Computed values

When ordered W0.5Mo0.5Pt2 (P4/mmm) (+2.4% uniaxial strain along [001]) is calculated with r²SCAN, the lowest Γ-point phonon frequency excluding acoustic modes (imaginary reported as negative) is 37.12 cm⁻¹.
We ran r²SCAN on CdCl2 (I-42d) and found that its V/N is 29.6 Å3/atom. Experiment gives CdCl2 (R-3m) a volume of 24.94 Å³/atom (diffraction).
When ZrV3B8 (P6/mmm) is calculated with r²SCAN, the phonon-limited in-plane resistivity ρab at room temperature is 8.831 micro-ohm cm, the ρc (phonon-limited, 300 K) is 19.50 micro-ohm cm, the electron-phonon coupling strength λ is 0.298 and the average distance an electron travels between collisions at room temperature is 10.62 nm.
When ZnSiAs2 (I-42d) (on the lattice of ZnSiP2) is calculated with WC, the theoretical min. direct gap is 0.744 eV. When unstrained ZnSiAs2 (chalcopyrite, I-42d) is measured, the smallest direct gap is 2.13 eV (298 K).
When Hf3N4 (Fd-3m) is calculated with r²SCAN+D3(BJ), the static dielectric constant ε0 is 49.1. In experiments on Hf3N4 (amorphous), the static permittivity is 30 (film, grown by atomic layer deposition).
When Ta2NbB4 (Immm) is calculated with PBEsol, the formation energy from the elements is -0.85 eV per atom.
When TiCu2Al (Fm-3m) is calculated with HSE06 (remark: without LO-TO splitting), the highest optical phonon frequency at Γ is 290 cm⁻¹.
When AgHg2BSe4 (I-4) (+0.8% biaxial strain in the (001) plane) is calculated with r²SCAN (remark: without LO-TO splitting), the highest optical phonon frequency at Γ is 526 cm⁻¹.
We ran PBEsol on MgRhGa (P-62m) and found that its bulk modulus B0 is 116 GPa.
When Ba2Sr2ZnAu (P-4m2) is calculated with MACE-MPA-0 (machine-learned potential), the formation energy from the elements is -0.26 eV per atom.
We ran MS-PBEl on In2Se5 (I4/m) and found that its formation energy from the elements is -0.31 eV per atom.
We ran PBEsol on Ba3As2P4N8O6 (P-1) (+2.4% uniaxial strain along [001], other dimensions held) (remark: without LO-TO splitting) and found that its highest optical phonon frequency at Γ is 1150 cm⁻¹.
We ran HSE06 on ScGaAlN3 (I4mm) (+3% biaxial strain in the (110) plane) and found that its theoretical Eg is 2.02 eV.
When ZrB (Cmcm) is calculated with PBEsol, the V/N is 13.2 Å3/atom.
When Pt3RhCu2Al6 (I4mm) (+2% biaxial strain in the (001) plane) is calculated with WC, the electronic density of states near the Fermi level (within about 0.4 eV) is 0.360 states/eV per atom.
We ran optB88-vdW on ZrV2Mo3 (P2/m) and found that its electronic density of states near the Fermi level (within about 0.4 eV) is 1.021 states/eV per atom.
When ZrMoSi (Fmmm) is calculated with LDA, the electronic density of states near the Fermi level (within about 0.2 eV) is 0.759 states/eV per atom.
We ran LDA on Mg2Zn3S2Te3 (Imm2) (remark: doubtful: it includes the strain energy of another functional's geometry) and found that its formation energy from the elements is -0.71 eV per atom.
We ran HSE06 on CsRbCdZn2O4 (Cm) and found that its theoretical Eg is 2.68 eV.
When PNO (P-4) is calculated with PET-OMAD-S (machine-learned potential), the V/N is 12.7 Å3/atom.
We ran r²SCAN on TiPtPdZn (I-4m2) and found that its formation energy from the elements is -0.79 eV per atom.
We ran PBEsol on MgSnO3 (P21/m) (-2.4% uniaxial strain along [010], other dimensions held) and found that its energy relative to the unstrained structure is 5.987 meV/atom and its tension-positive uniaxial stress is -6.191 GPa.
We ran B1WC on SrMgZn2F8 (Cmmm) (+2.4% biaxial strain in the (001) plane) and found that its theoretical min. direct gap is 6.696 eV.
We ran r²SCAN on ordered In0.25Ga0.75N (Pmm2) (remark: without LO-TO splitting) and found that its highest optical phonon frequency at Γ is 685 cm⁻¹.
We ran HSE06 on Sr2PdO4 (Cmmm) and found that its theoretical Eg is 2.45 eV.
When HgMgZnS3 (Cm) is calculated with r²SCAN, the formation energy from the elements is -0.94 eV per atom.
We ran vdW-DF3-opt1 on NbHfB2 (Amm2) (on the lattice of NbWB2) and found that its electronic density of states near the Fermi level (within about 0.2 eV) is 0.366 states/eV per atom and its mean carrier speed at the Fermi energy is 4.919 10⁵ m/s.
When rock-salt PbTe (Fm-3m) (+2.4% uniaxial strain along [111]) is calculated with SG4, the lowest Γ-point phonon frequency excluding acoustic modes (imaginary reported as negative) is 43.86 cm⁻¹.
When ordered TaZr0.75Ti0.25Si (C2/m) is calculated with HSE06, the V/N is 17.0 Å3/atom.
When LaLu3N2Se2F2 (Cm) (-0.5% biaxial strain in the (010) plane) is calculated with DD-r²SCANH+SOC, the theoretical Eg is 3.04 eV.
We ran r²SCAN+D3(BJ) on AgNCO (Cmcm) (-1% biaxial strain in the (100) plane) (remark: without LO-TO splitting) and found that its highest optical phonon frequency at Γ is 2181 cm⁻¹.
When SrScAgSe3 (Cmcm) is calculated with r²SCAN+D3(BJ)-ATM, the V/N is 23.7 Å3/atom.